Calculated properties

At the MACE-MPA-0 (machine-learned potential) level, Mg3Pd3As4 [P-43m] (-0.8% uniaxial strain along [111]) shows an average volume per atom of 21.5 A^3/atom.
At the non-SCC DFTB (tight binding) level, high tridymite (SiO2) (uniaxial [1-100] strain of -3%) shows an E_strain of 7.059 meV atom⁻¹ and a uniaxial stress σ (positive in tension) of -4.558 GPa.
According to r2SCAN, bcc Ag has an average volume per atom of 17.4 A^3/atom. Experiment gives Ag (Fm-3m) a volume of 17.05 Å³/atom (293 K, diffraction).
At the PBEsol level, InBP2 [P-4m2, no. 115] (+3% equibiaxial strain in (001)) shows an average volume per atom of 18.2 A^3/atom.
According to SevenNet-0 (machine-learned potential), ordered Mg0.5Zn0.5Te [P3m1, no. 156] has an average volume per atom of 32.0 A^3/atom.
At the AM05 level, ordered AlP0.75As0.25 [Amm2, no. 38] shows a hole effective mass m_h* harmonically averaged over directions of 0.298 m0.
At the PBE+D3(BJ) level, WMoS3Se [P3m1, no. 156] shows an average volume per atom of 17.9 A^3/atom.
At the r2SCAN level, LuGa2AlS6 [R3] (+4.5% biaxial strain in the (0001) plane, other dimensions held) shows a calculated E_gap of 1.22 eV.
At the SevenNet-0 (machine-learned potential) level, Sr2TiBiO6 [P4/mmm, no. 123] shows a stiffness matrix element C44 of 55.23 GPa.
At the PBEsol level, GaYN2 [P-6m2, no. 187] shows an average volume per atom of 14.3 A^3/atom.
At the PBEsol+D3 level, In2Al3P2As3 [R3m, no. 160] (8 GPa) shows an average volume per atom of 21.8 A^3/atom.
According to r2SCAN, hematite (Fe2O3) (AFM, alternating (10-10) planes) has an average volume per atom of 10.0 A^3/atom. In the lab, Fe2O3 (R-3c) shows a volume of 10.06 Å³/atom (diffraction).